With r2SCAN, we obtain for Bi2GeO5 in Cmc2_1 (-2.4% [010] uniaxial strain) a V/N of 14.5 A^3/atom. In the lab, unstrained Bi2GeO5 (Cmc21) shows a volume of 14.46 Å³/atom (diffraction).
With rev-vdW-DF2, we obtain for ordered CdS0.75Se0.25 in Pmm2 a V/N of 22.8 A^3/atom.
With PBEsol, we obtain for Hf2MoGe2 in P4/mbm (remark: without LO-TO splitting) an ω_max(Γ) of 285 1/cm.
Calculations on Mn2C in Pnnm (+0.8% [010] uniaxial strain) with PBEsol+DMFT yield a largest long-lived d-shell local moment in the paramagnetic state of 1.022 μ_B, a maximum short-time (τ = 0) d-shell moment of 2.200 μ_B and a mass enhancement factor of 2.274.
Calculations on AuCu in Pm-3m (on the lattice of PdCu) with GW (G₀W₀@PBEsol) yield a density of states N(E) averaged over approximately E_F ± 0.2 eV of 0.267 states/eV per atom and an avg. Fermi velocity v_F of 13.37 10⁵ m/s.
Calculations on BaPbHgO2Cl2 in Cm with HSE06 yield a bulk modulus B of 31 GPa.
With LDA, we obtain for YScCTe in P6_3mc a density of states N(E) averaged over approximately E_F ± 0.2 eV of 0.283 states/eV per atom.
With HSE06+D3, we obtain for Si10H16O5 in P1 (pressurized to 2 GPa) a V/N of 12.2 A^3/atom.
With LDA, we obtain for C6H8B2O4 in P-1 an average electron effective mass of 1.84 mₑ.
With HLE17, we obtain for V2CoIrSi2 in P-4m2 (on the lattice of Nb2CoIrSi2) a hole effective mass (harmonic mean over directions) of 0.562 mₑ.
Calculations on CBrN in P4/nmm (pressurized to 1.5 GPa) with HSE06+D3 yield a V/N of 20.9 A^3/atom.
Calculations on WOBr4 in I4 with r2SCAN+rVV10 yield a V/N of 26.2 A^3/atom.
With r2SCAN, we obtain for BaBiCuS3 in Cmcm (remark: doubtful) a hole effective mass (harmonic mean over directions) of 2.453 mₑ.
With r2SCAN+rVV10, we obtain for Mn3Sn in Pm-3m (remark: not the ground state) a formation enthalpy of -0.02 eV per atom.
With AM05+U, we obtain for YAuTe2 in P-3m1 (remark: without LO-TO splitting) an ω_max(Γ) of 164 1/cm.
Calculations on Zr3NbMg2C2 in P-6m2 with PBEsol yield a formation enthalpy of -0.46 eV per atom.
With rev-vdW-DF2, we obtain for Ga5N4Sb in R3m (+0.5% biaxial strain parallel to (0001)) a V/N of 14.8 A^3/atom.
With HSE06+D3(BJ), we obtain for N in P-1 (pressurized to 3 GPa) a calculated electronic band gap of 8.36 eV. When N2 (Pa-3) is measured, the optical gap is 8.5 eV (film, 6 K, VUV absorption).
Calculations on Pr2O3 in P-3m1 (-3.6% biaxial strain in the (11-20) plane) with PBEsol yield a lattice strain Δd/d_0 of the (11-20) planes of 3.639 %.
With PBE0@PBE, we obtain for Sr2ZnWO6 in Fm-3m a calculated electronic band gap of 5.55 eV.
With TASK, we obtain for C14H24CoN2O15As4 in C2/c a maximum spin magnetic moment on a single atom of 2.746 μ_B.
With PBEsol, we obtain for TiPbSe in P4/nmm a density of states N(E) averaged over approximately E_F ± 0.2 eV of 0.620 states/eV per atom.
With optB88-vdW, we obtain for hexagonal BN a V/N of 8.9 A^3/atom. In the lab, BN (P63/mmc) shows a volume of 9.04 Å³/atom (diffraction).
With PBEsol, we obtain for BaZrAs2 in P6_3/mmc a density of states N(E) averaged over approximately E_F ± 0.2 eV of 0.207 states/eV per atom.